DFT-PBEsol run on NiWO4 [P-1] (remark: not the ground state; doubtful: two programs disagree under PBEsol) finished: highest spin magnetic moment among all atomic sites = 1.528 μB [observed: NiWO4 (P2/c): ordered moment = 2.25 μB (for Ni, by neutron diffraction, on a single crystal)]
hybrid DFT (HSE06) run on Au4SnPbSb4 [C2/m] finished: theoretical electronic band gap = 0.00 eV
DFT (r2SCAN) run on BaAg2Sn3 [P6/mmm] finished: direction-averaged ω_p = 6.716 eV, intraband plasma frequency ω_p (E ∥ ab) = 6.931 eV, intraband plasma energy for polarisation parallel to the c axis = 6.263 eV, ρ × λ (directional average) = 12.55 10⁻¹⁶ Ω m², ρ_0λ within the basal plane = 11.91 10⁻¹⁶ Ω m², product of resistivity and electron mean free path along the c direction = 14.06 10⁻¹⁶ Ω m²
DFT (r2SCAN) run on BaSrPtCl [P2_1/m] finished: lowest zone-centre optic mode frequency (negative when imaginary) = 42.30 cm-1
hybrid DFT (HSE06) run on Ta4NbMo2 [Cmmm] finished: average volume per atom = 17.7 Å3/atom
HISS run on palladium silicide [Immm] finished: average volume per atom = 13.8 Å3/atom [observed: Pd2Si (P-62m): volume = 13.94 Å³/atom (diffraction)]
DFT-PBEsol run on CuAl2Se4 [I-42m] finished: density of electronic states g(E) within roughly 0.2 eV on either side of the Fermi level = 0.516 states/eV per atom, Hill-averaged shear modulus G_H = 19.41 GPa, polycrystalline Young's modulus (Hill) = 50.49 GPa, elastic tensor component C11 = 59.00 GPa, elastic tensor component C12 = 42.26 GPa, elastic tensor component C13 = 28.74 GPa
HISS run on Ni2SeO [Fmmm] finished: average volume per atom = 13.8 Å3/atom